[PBEsol] Ta3Co3Cu4 [P3m1]: volume = 13.4 Å^3/atom
[HSE06] In2AsPS6 [Pmmn]: volume = 26.7 Å^3/atom
[WC] gold (Au): volume = 17.4 Å^3/atom [experiment: volume = 16.96 Å³/atom (diffraction)]
[r²SCAN+D3(BJ)] ZrV3S5Te3 [P3m1]: volume = 21.2 Å^3/atom
[HSE06] MgScAlTe4 [I-4], uniaxially strained by -0.5% along [110]: volume = 34.7 Å^3/atom
[r2SCAN] PbCd2STe2 [Imm2]: volume = 35.3 Å^3/atom
[LDA] Ti2V3Fe [R-3m]: volume = 13.3 Å^3/atom
[HSE06+D3] Sn2Pt3S5Se5 [P3m1]: volume = 22.0 Å^3/atom
[PBEsol] Sr2PtAl [R3m], under biaxial strain of +2.4% in the (0001) plane: volume = 33.5 Å^3/atom
[PBEsol] TiRu5Al4 [P4/mmm]: volume = 13.4 Å^3/atom
[HSE06] germanium carbide (GeC) [P3m1]: volume = 11.9 Å^3/atom
[MACE-MPA-0 (machine-learned potential)] CoPtIr2Ge2Si6 [Pm], under biaxial strain of -2% in the (001) plane: volume = 15.5 Å^3/atom